Calculated properties

## CrHfF6 (I4/mmm), at 9 GPa
PBEsol+DMFT results
computed band gap: 3.3 eV

## Mo2VSe2Te4 (P3m1, No. 156)
r2SCAN+SOC results
total magnetic moment per atom: 0.1 μB per atom

## Fe6AlSi (R-3m, No. 166)
r2SCAN+rVV10 results
total magnetic moment per atom: 1.7 μB per atom
experiment: Fe3Al0.5Si0.5 (alloy): saturation moment per atom = 1.38 μB (10 K, spontaneous magnetisation, vibrating sample magnetometer)

## C10H14O4Pt (P-1), -2.4% biaxial strain in the (001) plane, other dimensions held
r2SCAN+rVV10 results
remark: doubtful
hole effective mass (harmonic mean over directions): 1.852 m_0

## NbCu2Co (P4/mmm, No. 123)
HSE06 results
average volume per atom: 13 Å³ per atom

## TaWMo4CoIr (Pmm2)
r2SCAN results
average volume per atom: 15 Å³ per atom

## C16H4F10N4 (P-1, No. 2), under 2 GPa
r2SCAN+D3(BJ) results
average volume per atom: 10 Å³ per atom
experiment: C16H4F10N4 (P-1) at ambient pressure: volume = 10.82 Å³/atom (100 K, diffraction)

## HgScAu (P-62m, No. 189)
HSE06 results
elastic tensor component C33: 106.4 GPa
elastic tensor component C44: 37.49 GPa
Poisson's ratio (Hill): 0.343
longitudinal wave speed cL in a polycrystal: 3.477 km s⁻¹
transverse elastic wave velocity in the polycrystal: 1.702 km s⁻¹
elastic-constant Debye temperature TD: 209.1 K

## SnMoSSe3 (Pm)
PBEsol+DMFT results
max. long-lived d moment (PM state): 0.373 μ_B
maximum instantaneous local moment of a d shell: 1.873 μ_B
effective mass enhancement: 1.222

## Ti2Te3 (R-3)
r2SCAN results
average volume per atom: 25 Å³ per atom

## C5H5Br2N (Pca21)
r2SCAN+D3(BJ) results
remark: without LO-TO splitting
highest phonon wavenumber at q = 0 (without LO–TO splitting): 3223 cm⁻¹

## D022 VPt3 (I4/mmm, No. 139)
PBEsol results
average volume per atom: 14 Å³ per atom
experiment: volume = 14.36 Å³/atom (diffraction)

## MnFe5Pt6 (Cmmm)
PBEsol results
remark: not the ground state
average volume per atom: 14 Å³ per atom

## TaMoIr2Co4 (Cmmm, No. 65), +1.5% uniaxial strain parallel to [001]
PBEsol results
lattice parameter a: 7.243 Å
unit-cell edge length b: 7.373 Å
c-axis lattice parameter: 3.755 Å
calculated density: 14.85 g cm⁻³
avg. NN distance rNN: 2.566 Å
distance from cobalt to the closest atom in its first coordination shell: 2.548 Å

## PdPt6Ni5 (Immm, No. 71)
EAM (force field) results
remark: without LO-TO splitting
highest phonon wavenumber at q = 0 (without LO–TO splitting): 238 cm⁻¹

## Y4Si2SeS (R3m)
SevenNet-0 (machine-learned potential) results
heat of formation: -1.3 eV per atom

## Ge3Si3N8 (C2)
HSE06 results
average electron effective mass: 0.39 m_0

## Cs2NaAgF6 (Fm-3m, No. 225)
SevenNet-0 (machine-learned potential) results
remark: without LO-TO splitting
highest phonon wavenumber at q = 0 (without LO–TO splitting): 387 cm⁻¹

## In2GaAl2As5 (I-4m2, No. 119)
r2SCAN results
calculated density: 4.841 g cm⁻³
avg. NN distance rNN: 2.515 Å
lattice parameter a: 4.130 Å
c-axis lattice parameter: 29.28 Å
average As-site bond length (4 nearest neighbors): 2.533 Å

## SrMoCO2 (P4/mmm)
PET-OMAD-S (machine-learned potential) results
average volume per atom: 13 Å³ per atom

## VPd2Au (Cmcm, No. 63)
PBEsol results
remark: not the ground state
total magnetic moment per atom: 0.4 μB per atom

## Hf5Mo4 (P-3m1, No. 164)
PBEsol results
lowest zone-center optical phonon frequency (negative if imaginary): 70.89 cm⁻¹

## Ta6MoW4Fe (Imm2, No. 44)
r2SCAN results
density of states within about 0.4 eV of the Fermi energy: 0.585 states/eV per atom

## In4SnSb2Se (I-42m, No. 121)
HSE06 results
heat of formation: -0.2 eV per atom